[r2SCAN meta-GGA] TiSiO4 (F-43m), +3% biaxial strain in the (001) plane: density = 1.865 g/cm^3, mean distance to the closest neighbouring atom = 1.657 Å, d_min(Ti–first shell) = 1.811 Å, distance from titanium to the furthest atom in its first coordination sphere = 1.811 Å, strain along the (001) plane normal = -4.600 %
[PET-MAD-S 1.6 (machine-learned potential)] YAgZnAl2 (I4mm): enthalpy of formation = -0.41 eV atom⁻¹
[DD-PBE0+SOC] chalcopyrite MgSiP2 (I-42d): calculated band gap = 2.02 eV [measured: band gap = 2.34 eV (chalcopyrite, UV-vis-NIR transmittance)]
[HSE06 hybrid DFT] NaAgLiSb (P63mc), +1% biaxial strain in the (0001) plane, other dimensions held: calculated Eg (direct) = 0.369 eV, strain energy per atom = 0.944 meV atom⁻¹, mean in-plane normal stress in the tension-positive convention = 0.862 GPa
[DFT (PBEsol)] monoclinic Ga2O3, +2% biaxial strain in the (001) plane: strain energy per atom = 8.635 meV atom⁻¹, mean in-plane normal stress in the tension-positive convention = 6.490 GPa
[HLE17] Cr2AlB (P63/mmc), -1.6% uniaxial strain along [11-20]: D(E) averaged from about 0.2 eV below to about 0.2 eV above EF = 0.902 states/eV per atom
[HSE06 hybrid DFT] ZrTi2InC (P4/mmm): elastic modulus C33 = 310.2 GPa, elastic modulus C44 = 73.09 GPa, Poisson's ratio from the Hill-averaged bulk and shear moduli = 0.251, longitudinal sound velocity vl (polycrystalline) = 6.630 km/s, polycrystalline transverse sound velocity = 3.824 km/s, Debye temperature (elastic) = 498.6 K
[DFT (PBEsol)] Sc2Pd2Zn (Immm): D(E) averaged from about 0.2 eV below to about 0.2 eV above EF = 0.669 states/eV per atom, Hill-averaged shear modulus GH = 36.46 GPa, Hill Young's modulus EH = 99.09 GPa, Drude ħω_p (rms average over x, y and z) = 4.207 eV, direction-averaged ρλ = 12.66 10⁻¹⁶ Ω m², Poisson's ratio from the Hill-averaged bulk and shear moduli = 0.359
[r2SCAN meta-GGA] MgIn2Se4 (I-42m): density = 4.705 g/cm^3, mean distance to the closest neighbouring atom = 2.591 Å, unit-cell parameter a = 5.816 Å, cell parameter along the c axis = 11.89 Å, mean distance d_avg of the 4 nearest atoms from the In site = 2.607 Å
[DFT (PBEsol)] Mg2Zn3Te5 (I-4m2), +1.5% uniaxial strain along [110] (remark: without LO-TO splitting): top zone-centre optical mode = 298 cm^-1
[r2SCAN meta-GGA] ZrVCu (Imma), on the lattice of ZrVIr (remark: doubtful: the cells may be in different spin or electronic states, so their differences needn't come from the stated change): net magnetization = 0.46 μB per atom
[DFT (PBEsol)] Mg2In2I3BrCl2 (Fmmm): bulk modulus K = 28 GPa